{"formula": "Pb2SSe", "sg": "R-3m", "case": "(11-20) surface, 8.5 Å film", "xc": "PBE", "calculated Eg [eV]": 1.19, "lab value": "bulk PbS0.5Se0.5 (alloy, Fm-3m): band gap = 0.33 eV (300 K)"}
{"formula": "trigonal MoSTe", "sg": "P3m1, #156", "case": "nanosheet, 1 layer thick", "xc": "LDA", "remark": "doubtful: it includes the strain energy of another functional's geometry", "E_form [eV atom⁻¹]": -0.58}
{"formula": "trigonal As₂SbTe₃", "sg": "P3m1, #156", "case": "I dopant on a Te site (site 6 of 6), 1/18 substitution", "xc": "PBE", "remark": "doubtful", "c-axis length [Å]": 23.39}
{"formula": "Bi2Sb2SeTe5", "sg": "C2/m", "case": "sheet, 2 layers", "xc": "HSE06", "calculated Eg [eV]": 0.64}
{"formula": "GaAl₃", "case": "(100)-oriented film, ~13 Å thick ({211} of the parent cubic lattice)", "xc": "PBEsol", "electron work function [eV]": 4.27}
{"formula": "rutile HfO2", "sg": "P42/mnm", "case": "(001) surface, 6.4 Å film", "xc": "revPBE", "electron affinity χ [eV]": 1.89, "lab value": "HfO2 (phase not stated): electron affinity = 2.5 eV"}
{"formula": "ReSTe", "sg": "I-4m2", "case": "neutral Te interstitial, 24-atom cell", "xc": "PBE", "calculated energy gap between occupied and unoccupied states [eV]": 0.064}
{"formula": "2H-TaS₂", "case": "nanosheet, 2-layer-thick film", "xc": "LDA", "electron work function [eV]": 6.20, "lab value": "TaS2 (P63/mmc): work function = 5.6 eV"}